At the r2SCAN+rVV10 level, La3SbAs2 in Immm shows a G-modulus of 40.1 GPa, an elastic modulus (E) of 100 GPa, a transverse contraction ratio of 0.25, a ρ of 6.10 g/cm^3, a B of 65.8 GPa and a universal elastic anisotropy (A_U) of 0.97.
At the DFT (r2SCAN) level, RbCuO in I4/mmm, #139 shows a G-modulus of 12.3 GPa, an elastic modulus (E) of 32.6 GPa, a transverse contraction ratio of 0.32, a ρ of 4.19 g/cm^3, a B of 30.8 GPa and a universal elastic anisotropy (A_U) of 1.2.
According to DFT (r2SCAN), TiRh₂Au in P4/mmm, #123 has a G-modulus of 111 GPa, an elastic modulus (E) of 287 GPa, a transverse contraction ratio of 0.29, a ρ of 12.7 g/cm^3, a B of 223 GPa and a universal elastic anisotropy (A_U) of 0.45.
According to DFT (r2SCAN), Ca₃Ni₂Sn₃ in C2/m, #12 has a G-modulus of 24.9 GPa, an elastic modulus (E) of 64.0 GPa, a transverse contraction ratio of 0.29, a ρ of 5.23 g/cm^3, a B of 46.6 GPa and a universal elastic anisotropy (A_U) of 0.93.
According to DFT (r2SCAN), Hf2Ru6C in Fm-3m has a G-modulus of 124 GPa, an elastic modulus (E) of 323 GPa, a transverse contraction ratio of 0.30, a ρ of 12.8 g/cm^3, a B of 269 GPa and a universal elastic anisotropy (A_U) of 0.44.
At the DFT (r2SCAN) level, PbPtO₂ in Imma, #74 shows a G-modulus of 22.8 GPa, an elastic modulus (E) of 63.7 GPa, a transverse contraction ratio of 0.40, a ρ of 11.7 g/cm^3, a B of 97.1 GPa and a universal elastic anisotropy (A_U) of 9.6.
At the r2SCAN+rVV10 level, GaTe (gallium monotelluride) in R3m, #160 shows a G-modulus of 17.3 GPa, an elastic modulus (E) of 42.4 GPa, a transverse contraction ratio of 0.23, a ρ of 5.40 g/cm^3, a B of 22.3 GPa and a universal elastic anisotropy (A_U) of 2.3. Measurements on GaTe (C2/m) find a bulk modulus of 30 GPa (lattice constants under pressure). Measurements on GaTe (monoclinic, C2/m) find a density of 5.44 g/cm³.
According to DFT (r2SCAN), TiSe₂ (titanium(IV) selenide) in Fd3̄m, #227 has a G-modulus of 27.2 GPa, an elastic modulus (E) of 68.4 GPa, a transverse contraction ratio of 0.25, a ρ of 5.05 g/cm^3, a B of 46.5 GPa and a universal elastic anisotropy (A_U) of 0.29. Experiment gives TiSe2 (hexagonal, P-3m1) a density of 5.26 g/cm³.
According to DFT (r2SCAN), K₂S₂O₆ (potassium dithionate) in P321, #150 has a G-modulus of 10.0 GPa, an elastic modulus (E) of 24.6 GPa, a transverse contraction ratio of 0.23, a ρ of 2.28 g/cm^3, a B of 15.2 GPa and a universal elastic anisotropy (A_U) of 0.32. Measurements on it find a density of 2.278 g/cm³ (trigonal).
According to DFT (r2SCAN), CaCo₂BP in I4mm, #107 has a G-modulus of 80.0 GPa, an elastic modulus (E) of 191 GPa, a transverse contraction ratio of 0.19, a ρ of 4.94 g/cm^3, a B of 91.5 GPa and a universal elastic anisotropy (A_U) of 1.2.
According to DFT (r2SCAN), Mg₆CrS₈ in Fm3̄m, #225 has a G-modulus of 25.4 GPa, an elastic modulus (E) of 68.0 GPa, a transverse contraction ratio of 0.34, a ρ of 2.75 g/cm^3, a B of 71.1 GPa and a universal elastic anisotropy (A_U) of 1.7.
At the DFT (r2SCAN) level, Mg₂PtSn in P6₃/mmc, #194 shows a G-modulus of 41.3 GPa, an elastic modulus (E) of 108 GPa, a transverse contraction ratio of 0.31, a ρ of 7.72 g/cm^3, a B of 91.7 GPa and a universal elastic anisotropy (A_U) of 1.0.
At the DFT (r2SCAN) level, ordered Cr₃Ga₀.₅Al₀.₅ in Pm3̄, #200 shows a G-modulus of 70.9 GPa, an elastic modulus (E) of 168 GPa, a transverse contraction ratio of 0.19, a ρ of 5.88 g/cm^3, a B of 90.1 GPa and a universal elastic anisotropy (A_U) of 0.00.
At the r2SCAN+rVV10 level, Ga₅P₃Te₃ in Pmm2, #25 shows a G-modulus of 37.4 GPa, an elastic modulus (E) of 92.7 GPa, a transverse contraction ratio of 0.24, a ρ of 5.08 g/cm^3, a B of 59.0 GPa and a universal elastic anisotropy (A_U) of 0.59.
According to DFT (r2SCAN), Rb2KPuO5 in Immm has a G-modulus of 13.2 GPa, an elastic modulus (E) of 36.1 GPa, a transverse contraction ratio of 0.37, a ρ of 5.14 g/cm^3, a B of 42.8 GPa and a universal elastic anisotropy (A_U) of 8.1.
At the DFT (r2SCAN) level, Sr₄Ta₃O₁₀ in I4/mmm, #139 shows a G-modulus of 76.8 GPa, an elastic modulus (E) of 200 GPa, a transverse contraction ratio of 0.31, a ρ of 7.51 g/cm^3, a B of 172 GPa and a universal elastic anisotropy (A_U) of 0.83.
According to DFT (r2SCAN), PrNiC₂ in Amm2, #38 has a G-modulus of 91.5 GPa, an elastic modulus (E) of 228 GPa, a transverse contraction ratio of 0.25, a ρ of 6.87 g/cm^3, a B of 145 GPa and a universal elastic anisotropy (A_U) of 0.27.
According to DFT (r2SCAN), CaLaAu₂ in Fm3̄m, #225 has a G-modulus of 22.3 GPa, an elastic modulus (E) of 60.2 GPa, a transverse contraction ratio of 0.35, a ρ of 9.44 g/cm^3, a B of 67.3 GPa and a universal elastic anisotropy (A_U) of 0.00.
According to r2SCAN+rVV10, RhAsS4 in C2/m has a G-modulus of 32.0 GPa, an elastic modulus (E) of 78.3 GPa, a transverse contraction ratio of 0.22, a ρ of 4.40 g/cm^3, a B of 31.4 GPa and a universal elastic anisotropy (A_U) of 7.3.
According to DFT (r2SCAN), La₂Au₄Ga₃Sn in P4̄m2, #115 has a G-modulus of 32.2 GPa, an elastic modulus (E) of 86.9 GPa, a transverse contraction ratio of 0.35, a ρ of 10.6 g/cm^3, a B of 96.0 GPa and a universal elastic anisotropy (A_U) of 0.43.
At the DFT (r2SCAN) level, tetragonal dibarium magnesium disilicate shows a G-modulus of 43.7 GPa, an elastic modulus (E) of 113 GPa, a transverse contraction ratio of 0.29, a ρ of 4.24 g/cm^3, a B of 90.2 GPa and a universal elastic anisotropy (A_U) of 0.05. Experiment gives Ba2MgSi2O7 (C2/c) a bulk modulus of 85 GPa (high-pressure synchrotron X-ray diffraction). Experiment gives Ba2MgSi2O7 (phase not stated) a density of 4.26 g/cm³ (Eu-doped).
According to DFT (r2SCAN), MgCo₂IrC in P4/mmm, #123 has a G-modulus of 102 GPa, an elastic modulus (E) of 258 GPa, a transverse contraction ratio of 0.27, a ρ of 9.70 g/cm^3, a B of 186 GPa and a universal elastic anisotropy (A_U) of 0.56.
At the DFT (r2SCAN) level, Ta3MoCo2 in Fmm2 shows a G-modulus of 94.0 GPa, an elastic modulus (E) of 250 GPa, a transverse contraction ratio of 0.33, a ρ of 14 g/cm^3, a B of 247 GPa and a universal elastic anisotropy (A_U) of 0.22.
At the DFT (r2SCAN) level, Mg14ZnAl in Amm2 shows a G-modulus of 22.8 GPa, an elastic modulus (E) of 58.0 GPa, a transverse contraction ratio of 0.27, a ρ of 2.09 g/cm^3, a B of 42.5 GPa and a universal elastic anisotropy (A_U) of 0.10.
According to DFT (r2SCAN), VCoNi₆ in Amm2, #38 has a G-modulus of 105 GPa, an elastic modulus (E) of 272 GPa, a transverse contraction ratio of 0.29, a ρ of 8.92 g/cm^3, a B of 217 GPa and a universal elastic anisotropy (A_U) of 1.0.
According to DFT (r2SCAN), Nb₂V₃Rh in P6₃/mmc, #194 has a G-modulus of 82.1 GPa, an elastic modulus (E) of 219 GPa, a transverse contraction ratio of 0.33, a ρ of 8.08 g/cm^3, a B of 215 GPa and a universal elastic anisotropy (A_U) of 0.01.
According to DFT (r2SCAN), Nb₄Mo₅ in P3̄m1, #164 has a G-modulus of 92.9 GPa, an elastic modulus (E) of 246 GPa, a transverse contraction ratio of 0.32, a ρ of 9.48 g/cm^3, a B of 230 GPa and a universal elastic anisotropy (A_U) of 0.59.
At the DFT (r2SCAN) level, HfIrPdZn in I4̄m2, #119 shows a G-modulus of 74.2 GPa, an elastic modulus (E) of 198 GPa, a transverse contraction ratio of 0.33, a ρ of 14.4 g/cm^3, a B of 197 GPa and a universal elastic anisotropy (A_U) of 0.92.
At the r2SCAN+rVV10 level, ordered Y₂Ge₀.₅Si₀.₅Te in P2/m, #10 shows a G-modulus of 43.1 GPa, an elastic modulus (E) of 106 GPa, a transverse contraction ratio of 0.23, a ρ of 5.40 g/cm^3, a B of 65.9 GPa and a universal elastic anisotropy (A_U) of 0.73.
According to r2SCAN+U, Fe₂TiO₅ (iron(III) titanate) in C2/c, #15 has a G-modulus of 88.8 GPa, an elastic modulus (E) of 233 GPa, a transverse contraction ratio of 0.31, a ρ of 4.74 g/cm^3, a B of 203 GPa and a universal elastic anisotropy (A_U) of 0.25. Experimentally, it has a density of 4.81 g/cm³ (monoclinic, V3O5 type, single crystal, directly measured density, not X-ray).
At the r2SCAN+U level, gillespite-type SrCrSi₄O₁₀ shows a G-modulus of 37.7 GPa, an elastic modulus (E) of 100 GPa, a transverse contraction ratio of 0.33, a ρ of 3.14 g/cm^3, a B of 91.8 GPa and a universal elastic anisotropy (A_U) of 1.4.
According to DFT (r2SCAN), HfPt₇ in I4/mmm, #139 has a G-modulus of 77.4 GPa, an elastic modulus (E) of 211 GPa, a transverse contraction ratio of 0.36, a ρ of 20.4 g/cm^3, a B of 252 GPa and a universal elastic anisotropy (A_U) of 0.76.